Computed values

Within GGA-PBE, Al<sub>3</sub>As<sub>3</sub>Bi<sub>2</sub>Ga<sub>3</sub>Sb (Cm) is found to have a shear modulus (Hill average) of 28.10 GPa, a Young's modulus (Hill average) of 71.15 GPa, a Poisson's ratio (Hill average) of 0.266, a longitudinal speed of sound in a polycrystal of 4.090 km/s, a transverse speed of sound in a polycrystal of 2.309 km/s and an elastic Debye temperature of 252.8 K.
A 2D slab of gallium monoselenide (GaSe) was studied in TPSS, where its calculated band gap equals 1.97 eV.
Mo substituting for Ta in Ba2YTaO6 (Fm-3m) (1 in 4) was studied in GGA-PBE, where its lattice constant a equals 8.513 Å, its mean distance from the doped site to its 6 nearest neighbours equals 1.992 Å and its change in volume per atom equals -0.508 %.
A (10-10)-oriented surface of NiTe<sub>2</sub>Zn (P-3m1) (film thickness 7.3 Å) was studied in GGA-PBE, where its work function equals 4.68 eV.
Within r²SCAN, Fe substituting for Si (site 1 of 2) in GeSi3O8 (Immm) (1 in 9) is found to have a calculated widest gap near the Fermi level of 1.221 eV.
The (001) surface of Ruddlesden-Popper Ba2PbO4 (I4/mmm) (13.4 Å film) was studied in HSE06@PBE, where its calculated band gap equals 2.62 eV. Experimentally, Ba2PbO4 (I4/mmm) has an optical gap of 1.45 eV (from a Tauc plot, at an unstated temperature, by diffuse reflectance, on a powder).
Within PW91, As<sub>2</sub>CdMg<sub>2</sub> (P-4m2) (remark: doubtful: it includes the strain energy of another functional's geometry) is found to have a formation energy of -0.39 eV per atom.
Within r²SCAN, the neutral O vacancy in lanthanum oxyselenide (La<sub>2</sub>O<sub>2</sub>Se) (P-3m1) (30-atom supercell, referenced to the pure elements) (remark: doubtful: it includes the strain energy of another functional's geometry) is found to have a formation energy of 6.76 eV.
Si-site Al (4-fold site) in RhSi<sub>3</sub>Th (I4mm) (sublattice concentration 1/15) was studied in GGA-PBEsol, where its density of states within about 0.4 eV of the Fermi level equals 0.384 states/eV per atom.
Within GGA-PBEsol, Mo-site W (site 1 of 3) in MoN<sub>2</sub>Ti (P-6) (sublattice concentration 1/9) is found to have a substitution energy of 0.11 eV.
Mo<sub>2</sub>TaW<sub>3</sub> (Cm) was studied in PET-MAD-S 1.6 (machine-learned potential), where its formation energy equals -0.06 eV per atom.
Within GGA-PBE, a (110)-oriented surface of griceite (lithium fluoride) (film thickness 4.3 Å) is found to have an electron affinity of 1.15 eV. In experiments on LiF (Fm-3m), the electron affinity is 1 eV (nanostructure, 15 nm nanocrystalline film on Si(001), not epitaxial, (e).
Ru-site Pt in AlRu<sub>2</sub>Ta (P4/mmm) (sublattice concentration 1/16) was studied in PET-MAD-S 1.6 (machine-learned potential), where its substitution energy equals 0.15 eV.
SrMgO2 (Pnma) was studied in PBE+D3(BJ), where its calculated smallest direct gap equals 3.148 eV.
Cd-site Sb in zincblende cadmium(II) telluride (sublattice concentration 1/16) was studied in GGA-PBEsol, where its largest spin moment on one atom equals 0.172 μB.
Within GGA-PBEsol, I substituting for Se (6-fold site) in a sheet of Bi2Sb2As2Se2Te7 (1 in 4) (remark: doubtful) is found to have a work function of 4.30 eV.
Within GGA-PBEsol, AuCoNi<sub>2</sub>Sn<sub>4</sub> (P2/m) is found to have a formation energy of -0.24 eV per atom.
Within r²SCAN, a neutral Si-on-Ge antisite in GeO<sub>4</sub>Si (Pmn2<sub>1</sub>) (48-atom supercell, referenced to the pure elements) (remark: doubtful: it includes the strain energy of another functional's geometry) is found to have a formation energy of -3.18 eV.
Within GGA-PBE, the (11-20) surface of Cs2PdC2 (P-3m1) (8.6 Å film) is found to have a mean distance to the nearest neighbour of 2.164 Å, a distance between the film's outermost nuclei of 5.854 Å and a shortest distance between two atoms of 1.272 Å.
S-site Br (next to 3 Cd and 1 Hg) in CdHgS<sub>2</sub> (P3m1) (with 12.5% bromine) was studied in GGA-PBEsol, where its lattice constant a equals 4.237 Å, its lattice constant c equals 6.803 Å, its mean distance from the doped site to its 4 nearest neighbours equals 2.885 Å and its change in volume per atom equals 5.206 %.
OS<sub>6</sub>SeZn<sub>8</sub> (F-43m) was studied in GGA-PBEsol, where its calculated band gap equals 0.56 eV.
BiSbN2F2 (C2/c) was studied in B3LYP, where its calculated band gap equals 3.18 eV.
Cd<sub>3</sub>Mg<sub>2</sub>O<sub>8</sub>Zn<sub>3</sub> (Pm) was studied in r²SCAN, where its hole mass (harmonic mean over directions) equals 0.597 m_e and its energy of mixing from MgZn3O4 and MgCd3O4 in the Pm structure equals 18.07 meV/atom.
Ge<sub>4</sub>S<sub>2</sub>SeTe (Pm) was studied in LDA, where its mean electron effective mass equals 0.22 electron masses.
GaInSe<sub>2</sub> (C2/m) was studied in GGA-PBE (remark: doubtful: it includes the strain energy of another functional's geometry), where its formation energy equals -0.46 eV per atom.
2H-tungsten(IV) telluride was studied in rev-vdW-DF2, where its lattice constant a equals 3.536 Å and its lattice constant c equals 14.11 Å.
3C-carborundum (F-43m) was studied in LAK (remark: doubtful: it includes the strain energy of another functional's geometry), where its formation energy equals -0.30 eV per atom. As measured, it has a formation enthalpy of -62.7 kJ/mol (3C, 298 K).
Ge<sub>3</sub>Sn (P3m1) was studied in GGA-PBEsol, where its volume equals 25.6 Å³ per atom.
A (110)-oriented surface of CNZr<sub>2</sub> (P4/mmm) (film thickness 7.0 Å) was studied in RPBE (remark: doubtful: it includes the strain energy of another functional's geometry), where its surface energy equals 1.25 J/m².
Within r²SCAN, the (110) surface of MgZnO2 (P4/mmm) (12.6 Å film) (remark: doubtful: it includes the strain energy of another functional's geometry) is found to have a surface energy of 0.88 J/m².
Within GGA-PBE, the (100) surface of Zr2SiGe (Pmn21) (7.6 Å film) is found to have a work function of 3.52 eV.
Within r²SCAN+rVV10, Rh-site Ni in MoRh (R-3m) (-1% biaxial strain in the (0001) plane (cubic {111}), 1 in 16 substituted) is found to have a density of states within about 0.4 eV of the Fermi level of 0.915 states/eV per atom.